{"formula": "Au2 Mg1", "sg": "Fd-3m", "xc": "DFT-PBEsol", "average volume per atom [Å^3/atom]": 18.8}
{"formula": "MgGeN2", "sg": "R-3m", "expt.": "MgGeN2 (Pna21): band gap 4.28 eV (film, optical transmittance)", "xc": "optB88-vdW", "theoretical Eg (direct) [eV]": 2.846}
{"formula": "Pb1 Sn4 Te5", "sg": "I4/mmm", "case": "(100) in-plane biaxial strain of +2%", "xc": "DFT (LDA)", "average volume per atom [Å^3/atom]": 32.1}
{"formula": "Lu1 Nb1 O4", "sg": "P21", "xc": "DFT-PBE", "electron band mass [m₀]": 2.07}
{"formula": "TiO2(B)", "case": "(100) in-plane biaxial strain of -0.75%", "xc": "rigid-ion Morse (force field)", "remark": "doubtful: it relaxed to a cell whose proportions differ from the given one's by over 8%", "strain energy Es [meV per atom]": 0.814, "mean in-plane normal stress in the tension-positive convention [GPa]": -1.508}
{"formula": "Mn1 O3 Si1", "sg": "R-3", "xc": "DFT-PBEsol", "magnetic moment per atom [Bohr magnetons per atom]": 0.00}
{"formula": "Pt1 Se8 Sn3", "sg": "C2/m", "case": "(001) in-plane biaxial strain of -1%", "xc": "HSE06@PBE", "theoretical Eg (direct) [eV]": 1.331}
{"formula": "Ge1 Mg2 O6 Si1", "sg": "Cc", "xc": "DFT-PBEsol", "average volume per atom [Å^3/atom]": 11.4}
{"formula": "antiperovskite Ca3SnO", "sg": "Pm-3m", "expt.": "volume 22.59 Å³/atom (diffraction)", "xc": "AM05", "average volume per atom [Å^3/atom]": 21.9}
{"formula": "Pt3 S1 Se3 Te2", "sg": "P3m1", "case": "(0001) in-plane biaxial strain of +0.5%", "xc": "PBE+D3(BJ)", "remark": "doubtful", "density of electronic states g(E) within roughly 0.2 eV on either side of the Fermi level [states/eV per atom]": 0.302}
{"formula": "Cl1 F1 K2 O4 S2", "sg": "Pm", "case": "uniaxially strained by -3% along [100]", "xc": "DFT-PBEsol", "maximum distance from Cl to its first-shell neighbors [Å]": 2.530, "strain averaged over the two transverse directions [%]": 0.773}
{"formula": "AlTaO4", "sg": "P-4m2", "expt.": "AlTaO4 (C2/m): volume 11.73 Å³/atom (diffraction)", "xc": "SevenNet-l3i5+D3(BJ) (machine-learned potential)", "average volume per atom [Å^3/atom]": 9.9}
{"formula": "Co2 Ni2 Ru1 Si10", "sg": "I4mm", "xc": "DFT-PBEsol", "density of electronic states g(E) within roughly 0.4 eV on either side of the Fermi level [states/eV per atom]": 0.290}
{"formula": "InLiO", "sg": "P4/mmm", "case": "+1.6% biaxial strain in the (110) plane", "xc": "DFT-r2SCAN", "density of electronic states g(E) within roughly 0.2 eV on either side of the Fermi level [states/eV per atom]": 0.122}
{"formula": "Al1 Ga1 Li2 O4", "sg": "C2/m", "case": "+2% (001) biaxial strain, out-of-plane dimension fixed", "xc": "DFT-PBE", "remark": "doubtful", "reciprocal of the direction-averaged inverse hole effective mass [m₀]": 1.248}
{"formula": "Ba1 Ca2 O9 Ti3", "sg": "Cmmm", "case": "(100) in-plane biaxial strain of +1.5%", "xc": "DFT-PBEsol", "unit-cell edge length a [Å]": 5.465, "cell length b [Å]": 16.73, "c-axis length [Å]": 3.951, "crystal density [g/cm3]": 4.643, "average distance from each atom to its closest neighbor [Å]": 2.096, "minimum first-shell coordination distance d_min of Ti [Å]": 1.930}
{"formula": "NiAs-type CrSb", "expt.": "volume 19.88 Å³/atom (diffraction)", "xc": "MACE-MPA-0 (machine-learned potential)", "average volume per atom [Å^3/atom]": 21.2}
{"formula": "Ag1 Co2 Cu3 Sn2", "sg": "R3m", "xc": "MACE-MPA-0 (machine-learned potential)", "remark": "without LO-TO splitting", "maximum zone-center phonon frequency (no LO-TO splitting) [cm-1]": 201}
{"formula": "wurtzite AlN", "sg": "P63mc", "expt.": "band gap 6.0 eV (hexagonal)", "xc": "GW (G0W0@PBE)", "theoretical Eg (direct) [eV]": 5.535}
{"formula": "Li2CoTi3O8", "sg": "R-3m", "xc": "PBE+U", "average volume per atom [Å^3/atom]": 10.8}
{"formula": "CrN", "sg": "I4/mmm", "case": "at 5 GPa", "expt.": "CrN (phase not stated) at ambient pressure: ordered moment 2.4 μB (for Cr, 77 K)", "xc": "DFT-r2SCAN", "maximum spin magnetic moment on a single atom [Bohr magnetons]": 2.295}
{"formula": "O4 Si1 Sn1", "sg": "Cmmm", "xc": "LDA+U", "theoretical Eg (direct) [eV]": 2.413}
{"formula": "Ba1 Te3", "sg": "P-421m", "case": "uniaxially strained by -1.2% along [100]", "xc": "PET-OMat-S (machine-learned potential)", "remark": "without LO-TO splitting", "maximum zone-center phonon frequency (no LO-TO splitting) [cm-1]": 139}
{"formula": "N2 V1 W1", "sg": "R-3m", "case": "pressurized to 20 GPa", "xc": "DFT-PBE", "remark": "doubtful", "average volume per atom [Å^3/atom]": 9.1}
{"formula": "LiZnAlF6", "sg": "P312", "xc": "DFT-PBE", "average volume per atom [Å^3/atom]": 10.6}
{"formula": "Cd3 S4 Se2 Zn3", "sg": "P3m1", "xc": "DFT-PBE", "reciprocal of the direction-averaged inverse hole effective mass [m₀]": 0.396}
{"formula": "Ba1 Ca1 O6 Ti2", "sg": "Fm-3m", "case": "(111) in-plane biaxial strain of -1.5%", "xc": "optB88-vdW", "remark": "doubtful: the result may have an error that comes from the set-up or the analysis", "reciprocal of the direction-averaged inverse hole effective mass [m₀]": 1.141}
{"formula": "FeSi-type OsSi", "case": "(111) in-plane biaxial strain of +1%", "expt.": "unstrained OsSi (cubic, P213): band gap 0.34 eV", "xc": "B3LYP", "theoretical VBM–CBM gap [eV]": 1.52}
{"formula": "Ga3 In1 N4", "sg": "P3m1", "case": "uniaxially strained by -2% along [0001]", "xc": "PBE+D3(BJ)", "electron band mass [m₀]": 0.13}
{"formula": "Ba1 Bi1 Cd1 F1", "sg": "P4/nmm", "case": "+2% [001] uniaxial strain, lateral dimensions fixed", "xc": "PBE0@PBE", "theoretical VBM–CBM gap [eV]": 1.47}
{"formula": "tetragonal BaTiO3", "sg": "P4mm", "case": "-1% biaxial strain in the (001) plane", "expt.": "unstrained BaTiO3 (P4mm): smallest direct gap 3.05 eV (298 K, optical absorption)", "xc": "DFT-HSE06", "theoretical Eg (direct) [eV]": 3.798}
{"formula": "Ga1 In3 Se2 Te2", "sg": "P3m1", "case": "(0001) in-plane biaxial strain of +0.8%", "xc": "r2SCAN+D3(BJ)", "average volume per atom [Å^3/atom]": 31.7}